Calculated properties

Within HSE06, lead metastannate [No. 38] is found to have a calculated Eg of 2.2 eV. When PbSnO3 (Fd-3m) is measured, the band gap is 2.8 eV (powder, UV-vis diffuse reflectance).
Within GW (G0W0@PBE), silicon ditelluride [No. 122] is found to have a calculated Eg of 1.5 eV.
InScAl2O6 [Cm] was studied in PBEsol, where its calculated Eg equals 2.7 eV.
Within AM05, Fe3Co6GeSi2 [No. 164] is found to have a calculated Eg of 0.0 eV.
ZnSnPAs [No. 24] was studied in PBE+D3, where its calculated Eg equals 0.2 eV.
Within HSE06@PBE, InGa3Al2N6 [No. 156] is found to have a calculated Eg of 2.2 eV.
4H-germanium carbide (-1% (0001) biaxial strain) was studied in GW (G0W0@PBE), where its calculated Eg equals 2.8 eV.
Within PBEsol, Hf3TiO8 [No. 121] (with the lattice vectors of Hf3ZrO8) is found to have a calculated Eg of 3.3 eV.
AuAlSn2 [P-3m1] (on the lattice of AuInSn2) was studied in PBEsol, where its calculated Eg equals 0.0 eV.
La2RuAlO6 [No. 123] (at 7.5 GPa) was studied in PBEsol, where its calculated Eg equals 0.0 eV.
Within GW (G0W0@PBE), zinc telluride (-0.75% (001) biaxial strain) is found to have a calculated Eg of 2.0 eV. Experimentally, unstrained ZnTe (F-43m) has a band gap of 2.26 eV (298 K).
Within HSE06, tin monotelluride [No. 194] (atoms initially in the NiAs-type arrangement) is found to have a calculated Eg of 0.0 eV. Experiment gives SnTe (rock salt, Fm-3m) a band gap of 0.18 eV.